Calculated properties

Formula & Symmetry & Case & Functional & Remark & Result & observed \\
\hline
RbNaSn2O3 & No. 155 & - & r2SCAN+rVV10 & - & formation energy -1.6 eV/atom & - \\
ZrRe4B4 & No. 86 & - & DFT-r2SCAN & - & magnetic moment 0.0 μB/atom & - \\
P4S5 & P21/m & - & r2SCAN+D4 & - & volume 23 Å³/atom & volume 23.20 Å³/atom (diffraction) \\
Lu4FeC3 & No. 221 & - & DFT-r2SCAN & - & density 10.31 g/cm³; energy above competing phases 621 meV/atom; cohesive energy 5.42 eV/atom; states at Fermi level 0.52 per eV per atom & - \\
BaSmMn2O5 & No. 129 & - & DFT-HSE06 & 4f moments left out & magnetic moment 0.0 μB/atom & - \\
KAuS & No. 187 & - & HSEsol & - & calculated band gap 0.0 eV & - \\
LuAuAl & No. 189 & - & DFT-r2SCAN & - & volume 20 Å³/atom & - \\
LiAl(CN2)2 & No. 58 & - & DFT-HSE06 & - & calculated least direct gap 4.85 eV & - \\
VFeAs2 & No. 26 & - & DFT-r2SCAN & - & magnetic moment 0.0 μB/atom & - \\
Pd3Si4Br22 & No. 2 & - & r2SCAN+rVV10 & - & magnetic moment 0.0 μB/atom & - \\
PbSeO3 & Pc & - & DFT-PBE & - & magnetic moment 0.0 μB/atom & - \\
CsAgMgI4 & No. 23 & - & DFT-r2SCAN & - & magnetic moment 0.0 μB/atom & - \\
vacancy-ordered double perovskite Rb2TeBr6 & Fm-3m & - & r2SCAN+rVV10 & - & density 4.22 g/cm³; energy above competing phases -82 meV/atom; cohesive energy 2.64 eV/atom & - \\
U2OsSi & I4/mmm & no spin & DFT-r2SCAN & - & volume 17 Å³/atom & - \\
TlYSe2 & No. 166 & - & DFT-HSE06 & - & calculated least direct gap 2.58 eV & - \\
BaCdOTe & P63mc & - & HSEsol & - & magnetic moment 0.0 μB/atom & - \\